Computed values

We ran HSE on a (11-20) slab of RbKCd₂As₂ (rubidium potassium cadmium arsenide) in P-3m1, #164 (4.5 Å thin film) and found that its mean distance to the nearest neighbour is 2.822 Å, its distance between the film's outermost nuclei is 6.322 Å and its shortest distance between two atoms is 2.517 Å. When layered perovskite Sr₂MoO₄ in I4/mmm, #139 is calculated with r²SCAN, the lattice constant a is 3.900 Å, the lattice constant c is 12.89 Å, the density is 5.678 g/cm³, the mean distance to the nearest neighbour is 2.130 Å and the mean distance from Mo to its 6 nearest neighbours is 2.001 Å. In the lab, it shows a = 3.917, c = 12.859 Å (K2NiF4 type, tetragonal, powder X-ray diffraction). When a neutral Ga vacancy (V_Ga) (next to 1 As and 3 P) in Ga₅NP₂As₂ in Imm2, #44 (30 atoms per supercell) is calculated with GGA-PBEsol, the density of states within about 0.4 eV of the Fermi level is 0.177 states/eV per atom. When a (110) slab of MgHfPt₂Sb₂ (magnesium hafnium platinum antimonide) in I-42d, #122 (4.5 Å thin film) is calculated with GGA-PBEsol, the ionization energy is 4.20 eV. We ran r²SCAN on a (110)-oriented film of intermetallic Pd₈ZnIn₂ (roughly 12 angstroms thick, using the ordered phase's crystallographic axes) and found that its density of states within about 0.2 eV of the Fermi level is 0.394 states/eV per atom. When TaNbAgS₄ (tantalum niobium silver sulfide) in P3m1, #156 is calculated with r2SCAN+D3(BJ), the lattice constant a is 3.353 Å, the lattice constant c is 13.36 Å, the density is 6.507 g/cm³, the mean distance to the nearest neighbour is 2.445 Å and the mean spacing of the layers is 13.36 Å. When intermetallic Zr₁₂PdIn₃ in P4/mmm, #123 is calculated with BLYP (remark: doubtful: it includes the strain energy of another functional's geometry), the formation energy is -0.19 eV per atom. We ran HSE on a La substitutional on Ti (La_Ti) in L12 TiIr₃ in Pm-3m, #221 (1 out of 8) and found that its density of states within about 0.4 eV of the Fermi level is 0.523 states/eV per atom. When Ga4Al2P3As3 in P-4m2 is calculated with PET-MAD-S 1.6+D3(BJ) (machine-learned potential), the shear modulus (Hill average) is 44.40 GPa, the Young's modulus (Hill average) is 110.9 GPa, the elastic constant C11 is 142.2 GPa, the elastic constant C12 is 24.84 GPa, the elastic constant C13 is 53.61 GPa and the elastic constant C33 is 113.4 GPa. We ran HSE on SnGeO₃ in R-3, #148 and found that its calculated smallest direct gap is 3.972 eV. We ran r²SCAN on Cs₂Rb₂AsI in Cm, #8 and found that its volume is 56.1 Å³ per atom. We ran r2SCAN+D3(BJ) on neutral interstitial O (Oᵢ) in KCdN₃O₆ in R3, #146 (33-site supercell, all Δμ = 0 relative to the elemental phases) and found that its formation energy is -0.22 eV. When ThCo₂P₂ (thorium cobalt phosphide) in P4/nmm, #129 is calculated with GGA-PBEsol, the density of states within about 0.2 eV of the Fermi level is 0.326 states/eV per atom, the spin polarisation near the Fermi level is 20.08 % and the largest spin moment on one atom is 0.660 μB. We ran r²SCAN on a (11-20)-oriented Y₂PTe surface in P6₃/mmc, #194 (10.1 Å thin film) and found that its mean distance to the nearest neighbour is 2.808 Å, its distance between the film's outermost nuclei is 8.774 Å and its shortest distance between two atoms is 2.684 Å. When Al substituting for Mg in Mg3La4 in Cmmm (1 in 12) is calculated with HSE, the density of states within about 0.4 eV of the Fermi level is 1.088 states/eV per atom. When GdTaO₄ (gadolinium tantalum oxide) in P2/c, #13 is calculated with PBEsol+U, the calculated widest gap near the Fermi level is 3.943 eV and the calculated gap between filled and empty levels is 3.943 eV.